Formula; Symmetry; System; Method; Remark; Total magnetic moment per atom [Bohr magnetons per atom]; expt.
Fe2CoNi; Cm, #8; at 2.5 GPa; PBE; -; 1.8; -
CoCrCl6; -; sheet, on the lattice of TiCrCl6; PBE; -; 0.4; -
MnIrGa2; P4/mmm, #123; -; PBE; -; 0.6; -
MnAs; P6_3/mmc, #194; started as P63/mmc; LDA; -; 1.0; saturation moment per atom 1.725 μB (hexagonal NiAs-type, 4.2 K)
RhCo; P-3m1, #164; -; PBEsol; -; 0.9; -
RbNaCrO3; Cmcm, #63; -; r²SCAN; -; 0.3; -
La2FeGaO6; R-3; -; r²SCAN; -; 0.5; -
Heusler NiCo2Ge; Fm-3m, #225; -; PBEsol; -; 0.5; -
Fe6Co5Ni; Pmmm, #47; -; LDA; -; 2.1; -
Mn3Co3Pt2; P-4m2; -; PBEsol; -; 1.8; -
CoCr2O4; F-43m, #216; -2.25% biaxial strain in the (111) plane; r²SCAN; -; 0.9; CoCr2O4 (Fd-3m): net moment 0.0114 μB/atom (the net moment of a conical spiral, on a single crystal)
Fe2IrNi5; I4/mmm, #139; at 8 GPa; optB88-vdW; -; 1.1; -
Cu3Fe; Fm-3m, #225; on the lattice of Ni3Fe; AM05; -; 0.7; -
Ni2MnIn; Fm-3m; -2.4% biaxial strain in the (001) plane; optB86b-vdW; -; 1.1; unstrained Ni2MnIn (Fm-3m): saturation moment per atom 1.143 μB (low-temperature magnetization)
CuAlCr2S6; R3; -; LDA; -; 0.4; -
Cu2Mn2AsSb; P4mm; -; LDA; not the ground state; 1.2; -
CaV9Rh; P6_3/mmc, #194; -; PBE; -; 0.0; -
TiNb3Co8; P-4m2; -1.5% biaxial strain in the (001) plane; PBE+rVV10L; -; 0.2; -
Na6TiVO7; Pc, #7; -; r²SCAN; -; 0.1; -
FeCo2Ni4Au; Pmm2, #25; -; WC; -; 1.0; -
WVS2Te2; -; sheet, +1.5% biaxial strain in its plane; PBE; -; 0.0; -
Li2MnO2F; Cc, #9; +1% biaxial strain in the (001) plane; r²SCAN; -; 0.7; -
PtNi5; Pmmm, #47; -3% uniaxial strain along [001]; SCAN; -; 0.7; -
Ag2Ni3SbO8; R-3m, #166; -; LDA; -; 0.2; -
HfTi2VO8; P-4m2, #115; +3.6% biaxial strain in the (001) plane; vdW-DF2; -; 0.1; -
PdNi2; Immm, #71; -; rSCAN; -; 0.6; -
CrTaSe4; Cmmm, #65; -; PBEsol; -; 0.5; -
MnCoNi; I4mm, #107; -; PBEsol; not the ground state; 1.4; -
V3Ti2Ge3; P63/mcm; -; revTPSS; -; 0.4; -
KVS2; R3m, #160; -; vdW-DF2; -; 0.5; -
CoAl; P3m1, #156; -; PBE; -; 0.6; -
VSnSSe3; P3m1; on the lattice of VPtSSe3; rev-vdW-DF2; -; 0.2; -